According to PBEsol, Y4Ir7Pb6 [Im-3m] (on the lattice of Y4Ir7Ge6) has a N(E) within ~0.4 eV of EF of 0.341 states/eV per atom, a Voigt–Reuss–Hill shear modulus of 131.8 GPa, a Hill Young's modulus EH of 347.3 GPa, a C11 of 487.7 GPa, a C12 of 232.8 GPa and a C44 of 134.7 GPa.
Experimentally, NiCoSi (Pnma) has a = 4.964 Å (powder, Guinier X-ray diffraction, on the paper's own axes). According to r²SCAN, NiCoSi [Pnma] has an a of 4.930 Å, a lattice constant b of 3.650 Å, a length of lattice vector c of 6.987 Å, a ρ of 7.699 g/cm³, an average nearest-neighbor distance ⟨dNN⟩ of 2.285 Å and a smallest first-neighbour distance of cobalt of 2.296 Å.
According to r²SCAN, Pb3PdBa [I4mm] has an a of 5.093 Å, a length of lattice vector c of 11.59 Å, a ρ of 9.560 g/cm³ and an average nearest-neighbor distance ⟨dNN⟩ of 2.943 Å.
According to HSE06, AcCsS2 [P63/mmc] has a theoretical E_gap of 3.7 eV.
According to HSE06, CdHg3MgTe5 [R3m] (at 6 GPa) has a volume strain εV of -10.88 %.
According to HLE16, ZnCaSrS3 [Cmcm] has an electron effective mass m* of 0.60 m_e.
At the MACE-MPA-0 (machine-learned potential) level, YNa2SbO4 [P2/m] shows a Voigt–Reuss–Hill shear modulus of 40.85 GPa, a Hill Young's modulus EH of 103.6 GPa, a ν_VRH of 0.268, a vL (polycrystal) of 5.306 km s⁻¹, a transverse elastic wave velocity in the polycrystal of 2.988 km s⁻¹ and an elastic Debye temperature θD of 405.4 K.
At the HSE06+D3(BJ) level, TiMo2S2Se4 [P3m1] (-2% uniaxial strain along [1-100]) shows a theoretical E_gap of 0.0 eV.
At the rVV10 level, C5H3I2N [Fmm2] (uniaxially strained by +1.5% along [100]) shows a hole effective mass (harmonic mean over directions) of 0.963 m_e, an E_strained − E_unstrained of 0.186 meV atom⁻¹ and a uniaxial stress σ (positive in tension) of 0.246 GPa.
According to r2SCAN+SOC, NbHfZnC [P2/m] has a formation energy from the elements of -0.5 eV per atom.
According to HSE06, MnLaSbO6 [P312] (+1% (0001) biaxial strain) has a maximum site-projected spin moment of 2.783 μ_B.
At the r²SCAN level, Ca2CdPBi [Cmc21] shows a formation energy from the elements of -0.9 eV per atom.
At the GFN1-xTB (tight binding) level, Mo4S5Se2Te [P3m1] (remark: doubtful: it relaxed to a cell whose proportions differ from the given one's by over 8%) shows a volume per atom of 19 Å3/atom.
According to HISS, Ni7Ca3SiGe [R-3m] (R-3m chemical order, 0% hetero-pairs) has a N(E) within ~0.4 eV of EF of 0.334 states/eV per atom.
At the LAK level, In2GaAlP4 [R3m] (+0.8% biaxial strain in the (0001) plane) shows an electron effective mass m* of 0.18 m_e.
According to HISS, RuF2Cl2 [Cmmm] (remark: not the ground state) has a net magnetic moment μ of 0.4 μ_B/atom.
In the lab, TaSe2 (R3m) at ambient pressure shows a band gap of 0 eV (a metal, no gap). At the LDA level, 3R-TaSe2 [R3m] (at 6 GPa) shows a theoretical E_gap of 0.0 eV.
At the PET-OMat-S (machine-learned potential) level, Al5Ir2Ta [I4/mmm] (remark: without LO-TO splitting) shows a highest Γ-point phonon frequency of 347 cm⁻¹.
According to r2SCAN+D4, C8H6I4 [P-1] has a lowest Γ-point phonon frequency excluding acoustic modes (imaginary reported as negative) of 25.29 cm⁻¹, an orientationally averaged electronic relative permittivity εr,∞ of 3.826 and a directionally averaged long-wavelength refractive index of 1.956.
According to HSE06, BiCaCsBr6 [P-31c] has a theoretical E_gap of 4.6 eV.
According to r2SCAN+D3(BJ), LiH4PCO3 [P21/c] has an electron effective mass m* of 0.61 m_e.
According to PET-OMat-S (machine-learned potential), FeCoPd4Mn10 [C2/m] (remark: without LO-TO splitting) has a highest Γ-point phonon frequency of 272 cm⁻¹.
At the r²SCAN level, Al4Co2NbTa [P-4m2] shows an a of 3.837 Å, a length of lattice vector c of 7.883 Å, a ρ of 7.148 g/cm³ and an average nearest-neighbor distance ⟨dNN⟩ of 2.623 Å.
At the PBEsol level, HfCu2Cs2Se4 [C222] shows an electron effective mass m* of 0.50 m_e.
At the r²SCAN level, PtAu5 [P-62m] (-3% uniaxial strain along [1-100]) shows an a of 4.872 Å, a length of lattice vector c of 4.873 Å, a ρ of 19.15 g/cm³, an average nearest-neighbor distance ⟨dNN⟩ of 2.772 Å, a smallest first-neighbour distance of gold of 2.746 Å and a d_max from Au to its first coordination shell of 2.952 Å.
At the HSE06 level, Ba4NiAgO8 [Cmmm] shows a theoretical E_gap of 0.0 eV.
At the PBEsol level, H4PbAsCl3 [R3] shows an electron effective mass m* of 0.32 m_e.
In experiments on C14H8S6 (P21/c) at ambient pressure, the volume is 13.42 Å³/atom (298 K, diffraction). At the HSE06+D3(BJ) level, C14H8S6 [P21/c] (at 3 GPa) (remark: doubtful: the cell isn't fully relaxed) shows a volume per atom of 11 Å3/atom.
According to PBEsol, RhTi2 [I4/mmm] (uniaxially strained by +1.5% along [001]) has a N(E) within ~0.2 eV of EF of 0.458 states/eV per atom, an average Fermi velocity of 4.256 10⁵ m/s, an E_strained − E_unstrained of 1.749 meV atom⁻¹ and a uniaxial stress σ (positive in tension) of 2.537 GPa.
Measurements on unstrained Au2Ti (I4/mmm) find a volume of 16.74 Å³/atom (diffraction). According to PBEsol, Au2Ti [I4/mmm] (+0.75% (110) biaxial strain) has a volume per atom of 17 Å3/atom.
According to r²SCAN, SrMoO3 [Imma] has a volume per atom of 13 Å3/atom.
At the r²SCAN level, Cd2LuYP2O2 [P2/m] shows a theoretical E_gap of 1.0 eV.